According to PBE0, Ca2Ti2S3O3 (Fmm2) has a calculated E$_{g}$^dir of 2.001 eV.
According to r2SCAN, Sn1 Ti3 (Pm$\bar{3}$m, #221) has a unit-cell parameter a of 4.154 angstrom, a density of 6.075 g/cm^3, a ⟨d$_{NN}$⟩ of 2.938 angstrom, a shortest Sn nearest-neighbour distance of 2.938 angstrom and a largest Sn–ligand distance in the first coordination shell of 2.938 angstrom. Experimentally, Sn1 Ti3 (P63/mmc) has a density of 6 g/cm³.
At the r2SCAN+rVV10 level, Al1 Ga2 N2 P1 (P6$_{3}$mc, #186) shows a density of 4.493 g/cm^3, a ⟨d$_{NN}$⟩ of 1.987 angstrom, a unit-cell parameter a of 3.382 angstrom, a c lattice constant of 16.82 angstrom and an avg. 1NN shell distance (P site) of 2.228 angstrom.
At the MACE-MPA-0 (machine-learned potential) level, NiAg2Cu2Ir2 (P1) (Cm order with 46% unlike pairs) shows a V/N of 14.3 Å³ per atom.
According to PET-MAD-S 1.6 (machine-learned potential), Hg2 S1 Te4 Zn3 (R3m, #160) has a Hill-averaged shear modulus G$_{H}$ of 18.25 GPa, an E$_{VRH}$ of 48.35 GPa, an elastic stiffness constant C$_{11}$ of 68.84 GPa, an elastic stiffness constant C$_{12}$ of 31.94 GPa, an elastic stiffness constant C$_{13}$ of 30.71 GPa and an elastic stiffness constant C$_{33}$ of 92.32 GPa.
At the r2SCAN level, Ir2 Pu1 Si2 (P4/nmm, #129) (uniaxially strained by +1.5% along [110]) (remark: not the ground state) shows a V/N of 16.9 Å³ per atom.
At the PBEsol level, K1 La1 O6 Zr2 (P4/mmm, #123) shows a compression modulus of 167 GPa.
According to r2SCAN, Cs2PoI6 (Fm-3m) (+4.5% biaxial strain in the (110) plane) has a V/N of 51.4 Å³ per atom. As measured, unstrained Cs2PoI6 (Fm-3m) has a volume of 45.52 Å³/atom (diffraction).
According to LDA, C6H2B2Cl2O4 (P-1) (at 4 GPa) (remark: doubtful) has a directionally averaged hole effective mass (harmonic mean) of 1.104 mₑ.
At the rVV10 level, Cd1 Hf4 Mg3 Ni6 (Pm, #6) shows a formation enthalpy of -0.21 eV/atom.
At the r2SCAN level, O1 V1 (P$\bar{6}$2m, #189) (remark: doubtful: the run may have ended in a false, metastable or unconverged electronic or spin state) shows a unit-cell parameter a of 4.824 angstrom and a c lattice constant of 2.902 angstrom.
According to rev-vdW-DF2, Cr1 I3 Rb1 (C2/m, #12) has a largest on-site spin moment of 3.671 μB.
According to HSE06, M'-LuTaO$_{4}$ (under biaxial strain of +1% in the (100) plane) has a calculated E$_{g}$^dir of 6.040 eV.
At the HSE12s level, Mg7Zn (P-6m2) (-1% uniaxial strain along [1-100]) shows a calculated band-gap energy of 0.00 eV.
At the PBEsol level, Ba1 Cr2 O5 (Pmmn, #59) (uniaxially strained by +4.5% along [001]) (remark: doubtful: the result may have an error that comes from the set-up or the analysis) shows a largest on-site spin moment of 1.479 μB.
According to WC, C3 P1 Sc4 (R$\bar{3}$m, #166) (remark: doubtful: it includes the strain energy of another functional's geometry) has a formation enthalpy of -0.60 eV/atom.